- Mg<sub>5</sub>ZnSe<sub>6</sub> (space group Cmmm): PBEsol (remark: without LO-TO splitting) maximum zone-center phonon frequency (no LO-TO splitting) 228 1/cm
- CuAu-ordered GaSb<sub>0.5</sub>As<sub>0.5</sub> (space group P-4m2), (110)-plane biaxial strain: +0.8%: MACE-MPA-0 (machine-learned potential) (remark: without LO-TO splitting) maximum zone-center phonon frequency (no LO-TO splitting) 224 1/cm
- SrPtAs (space group P6<sub>3</sub>/mmc): PBE (remark: without LO-TO splitting) maximum zone-center phonon frequency (no LO-TO splitting) 207 1/cm
- tetragonal calcium peroxide (space group I4/mmm): PBE+D3(BJ) (remark: without LO-TO splitting) maximum zone-center phonon frequency (no LO-TO splitting) 891 1/cm
- Li<sub>3</sub>Pb (space group Fm-3m): PBE (remark: without LO-TO splitting) maximum zone-center phonon frequency (no LO-TO splitting) 330 1/cm
- wurtzite silicon carbide, -0.5% [11-20] uniaxial strain: SevenNet-l3i5 (machine-learned potential) (remark: without LO-TO splitting) maximum zone-center phonon frequency (no LO-TO splitting) 789 1/cm [experiment: unstrained SiC (3C (zinc blende), F-43m): highest zone-centre phonon = 797.5 cm⁻¹ (292 K, FTIR reflectance)]
- RuNiSi<sub>2</sub> (space group P2<sub>1</sub>), (100)-plane biaxial strain: +0.8%: PET-OMat-S (machine-learned potential) (remark: without LO-TO splitting) maximum zone-center phonon frequency (no LO-TO splitting) 427 1/cm
- NaSnP (space group P63mc): r²SCAN (remark: without LO-TO splitting) maximum zone-center phonon frequency (no LO-TO splitting) 324 1/cm